Computed values

Q: What does PBEsol give for ZrGeO4 [Cmmm] (-3% equibiaxial strain in (001))?
A: The V/N is 10.7 Å3/atom.
In experiments on unstrained ZrGeO4 (I41/a), the volume is 10.41 Å³/atom (diffraction).

Task: estimate the PBEsol result for NbAgCo3Ni [R3m].
Answer: bulk elastic modulus 219 GPa